We ran MACE-MPA-0 (machine-learned potential) on SnGe3Te4 (Pm-3m) and found that its volume is 28.5 Å³/atom.

We ran DFT (r2SCAN) on ScIrCo4 (F-43m) and found that its formation energy is -0.27 eV/atom.

When AlB2-type hafnium diboride (P6/mmm, #191) (-3% axial strain in the [11-20] direction) is calculated with hybrid DFT (HSE06), the density of states within about 0.2 eV of the Fermi level is 0.083 states/eV per atom, the energy relative to the unstrained cell is 17.79 meV/atom and the uniaxial stress, positive in tension is -19.74 GPa.

When MgLiSb (P63mc, #186) is calculated with DFT (r2SCAN) (remark: doubtful: two programs disagree under PBEsol), the lattice thermal conductivity along the c axis at 300 K is 5.148 W/(m K).

We ran hybrid DFT (HSE06) on Pt3Co (I4/mmm, #139) and found that its density of states within about 0.2 eV of the Fermi level is 0.701 states/eV per atom, its spin polarisation near the Fermi level is -48.55 % and its largest spin moment on one atom is 2.446 μB. As measured, Pt3Co (L1_2 ordered, Pm-3m) has an ordered moment of 1.64 μB (for Co, bulk, chemically ordered, polarized neutron scattering).

We ran WC on ordered CaSe0.8Te0.2 (I4/m, #87) (-3% biaxial strain parallel to (001)) and found that its energy relative to the unstrained cell is 21.09 meV/atom and its mean in-plane stress, positive in tension is -4.535 GPa.

When Ga3Al3Ni4V2 (I4/mmm, #139) is calculated with DFT (PBEsol), the density of states within about 0.4 eV of the Fermi level is 0.522 states/eV per atom.

When TiMn2CdO6 (R3, #146) is calculated with OFR2, the magnetic moment is 0.80 μB/atom.

We ran DFT (r2SCAN) on Al3InSb2As2 (Cm, #8) (+1.6% biaxial strain parallel to (010)) and found that its energy relative to the unstrained cell is 5.376 meV/atom and its mean in-plane stress, positive in tension is 1.937 GPa.

We ran DFT (r2SCAN) on β-erbium dihydride (-1% biaxial strain parallel to (110)) and found that its volume is 11.2 Å³/atom. Experiment gives unstrained ErH2 (Fm-3m) a volume of 11.20 Å³/atom (diffraction).

We ran M06-SX on cubic perovskite YbCsCl3 (Pm-3m, #221) (remark: 4f levels left out) and found that its computed band gap is 6.97 eV.

We ran DFT (PBEsol) on AlPdCaSi2 (I-4m2, #119) and found that its resistivity at 300 K is 14.3 μΩ cm.

We ran HISS on CuGa3Sb2Te2 (P-4m2) and found that its computed smallest direct gap is 1.008 eV and its hole mass (harmonic mean over directions) is 0.159 m_e.

When HfTaC2 (R3m, #160) is calculated with optB86b-vdW, the volume is 12.0 Å³/atom.

When Sn5GeSi3C (Cm, #8) (P = 0.5 GPa) is calculated with r2SCAN+SOC, the density of states within about 0.2 eV of the Fermi level is 0.046 states/eV per atom.

When ScAuS2 (R-3m, #166) is calculated with MACE-MPA-0 (machine-learned potential), the elastic constant C44 is 15.40 GPa and the Poisson's ratio (Hill average) is 0.347.

When Cs2GeCl2I2 (I4/mmm) is calculated with DFT (PBEsol) (remark: without LO-TO splitting), the highest zone-center phonon is 139 cm-1.

When BAl4As5 (I-4) is calculated with AM05, the hole mass (harmonic mean over directions) is 0.232 m_e.

When ZnAu3W2 (P4/mmm, #123) is calculated with optB86b-vdW, the formation energy is 0.24 eV/atom.

When MoB3 (R-3m) is calculated with DFT (r2SCAN), the volume is 9.1 Å³/atom.

When Ba3SiSe5 (I4/mcm) is calculated with DFT (PBEsol), the formation energy is -1.59 eV/atom.

When MgBaPH (P63mc, #186) is calculated with PET-OMat-S+D3(BJ) (machine-learned potential), the bulk modulus is 44 GPa.

When AsPO4 (Cmcm) is calculated with DFT (PBEsol), the formation energy is -1.75 eV/atom.

We ran PET-MAD-S 1.6+D3(BJ) (machine-learned potential) on KCl2F (P4/mmm, #123) and found that its lowest optical phonon at the zone centre (negative if imaginary) is 72.08 cm⁻¹.

When Li4HF3 (Pm-3m, #221) (shear strain of +2.25% between the [110] and [001] directions) is calculated with DFT (r2SCAN), the lowest optical phonon at the zone centre (negative if imaginary) is 244.2 cm⁻¹, the mean electronic relative permittivity is 2.226 and the long-wavelength refractive index (mean over directions) is 1.492.

We ran DFT (r2SCAN) on WHfK2O6 (Fm-3m, #225) (remark: doubtful) and found that its electron effective mass is 0.50 m_e.

When ZrIn2MgN4 (I-42m, #121) is calculated with r2SCAN+D3(BJ)-ATM, the formation energy is -0.78 eV/atom.

We ran hybrid DFT (HSE06) on ordered Cd0.25Mg0.75Se (R-3m, #166) and found that its volume is 21.1 Å³/atom.

When 2H-silicon carbide (P63mc, #186) (+1% axial strain in the [11-20] direction) is calculated with PET-MAD-S 1.6 (machine-learned potential), the volume is 10.4 Å³/atom. As measured, unstrained SiC (P63mc) has a volume of 10.34 Å³/atom (diffraction).

When WTa (Fd-3m, #227) is calculated with hybrid DFT (HSE06), the density of states within about 0.2 eV of the Fermi level is 0.608 states/eV per atom and the mean Fermi velocity is 7.961 10⁵ m/s.

We ran TM on Ti2VSiC4 (P3m1, #156) (remark: doubtful: the cell isn't fully relaxed) and found that its formation energy is -0.07 eV/atom.

When ordered Cd0.5Hg0.5S (P-4m2, #115) (P = 8 GPa) is calculated with DFT (PBEsol), the computed band gap is 0.31 eV.